Computed values

Y4AsSb2Se [Cmmm] by PET-OMat-S (machine-learned potential) → mean atomic volume 27.3 Å³ per atom
KYIn2Cl6 [R3, No. 146], 100% unlike-species pairs, R3 ordering by r2SCAN → mean atomic volume 32.5 Å³ per atom
La4Bi3Te [P2/c], +0.5% biaxial strain in the (100) plane by PBEsol → mean atomic volume 34.8 Å³ per atom
CaMg2Ir [Cmcm, No. 63], (001) biaxial strain, ε = -0.5% by PET-OMAD-S (machine-learned potential) → mean atomic volume 21.4 Å³ per atom
Ge6SSe4Te [P3m1, No. 156] by PET-OMat-S (machine-learned potential) → mean atomic volume 24.2 Å³ per atom
Hf2Zr2C2SeS [P3m1, No. 156], 5% unlike-species pairs, P3m1 ordering by PBEsol → mean atomic volume 15.2 Å³ per atom
M-type LuTaO4 [C2/c], -1% biaxial strain in the (100) plane by HSE06 → mean atomic volume 11.8 Å³ per atom [experiment: unstrained LuTaO4 (P2/c): volume 11.92 Å³/atom (diffraction)]
alpha′-gallium sesquisulfide [Cc, No. 9] by PBEsol → mean atomic volume 21.6 Å³ per atom [experiment: volume 21.34 Å³/atom (294 K, diffraction)]